When BaVCrO₄ (Pmmn) is calculated with r²SCAN, the magnetic moment is 0.00 μB/atom. We ran rVV10 on TiCu (P6₃/mmc) and found that its magnetic moment is 0.38 μB/atom. When MnFe₂ (P-3m1) ((0001) biaxial strain, ε = -2%) is calculated with PBEsol, the magnetic moment is 1.63 μB/atom. We ran r2SCAN0 on NaGdO₂ (I4₁/amd) and found that its magnetic moment is 1.75 μB/atom. We ran PBEsol on ZnFeCr₄S₈ (F-43m) (remark: not the ground state) and found that its magnetic moment is 1.11 μB/atom. We ran PBE on CrTiNbN₃ (P3m1) ((0001) biaxial strain, ε = -3%) (remark: doubtful) and found that its magnetic moment is 0.36 μB/atom. When FeCl₂ (P4₂/mnm) ((001) biaxial strain, ε = -2.4%) is calculated with PBE (remark: not the ground state), the magnetic moment is 1.33 μB/atom. In the lab, unstrained FeCl2 (R-3m) shows a saturation moment per atom of 1.467 μB (single crystal, in a saturating field, 4.2 K, saturation magnetisation above the metamagnetic transition). When ZrFe₄Al₈ (I4/mmm) (ferromagnetic order) is calculated with LDA, the magnetic moment is 0.35 μB/atom. We ran optB88-vdW on TiAl3-type VPt₃ (-1% uniaxial deformation along [110]) and found that its magnetic moment is 0.15 μB/atom. In experiments on unstrained VPt3 (I4/mmm), the saturation moment per atom is 0.025 μB (4.2 K, high-field magnetization to 150 kOe). When MnBiS₂Cl (C2/m) ((001) biaxial strain, ε = +1%) is calculated with SCAN, the magnetic moment is 1.00 μB/atom. We ran PBE on CoAlNi2 (R3m) (remark: doubtful) and found that its magnetic moment is 0.50 μB/atom. We ran PBEsol on Fe2PtPd (Pmmm) and found that its magnetic moment is 1.65 μB/atom. We ran PBE+U on EuCoZn12 (Fm-3c) and found that its magnetic moment is 0.53 μB/atom. When MnCoNi₆ (P4/mmm) (-1.5% uniaxial deformation along [001]) is calculated with WC, the magnetic moment is 1.14 μB/atom. When tetragonal CeVO₄ (I4₁/amd) ((100) biaxial strain, ε = -1.6%) is calculated with PBE, the magnetic moment is 0.17 μB/atom. We ran PBEsol on HfCrC2 (P4/mmm) (remark: not the ground state) and found that its magnetic moment is 0.38 μB/atom.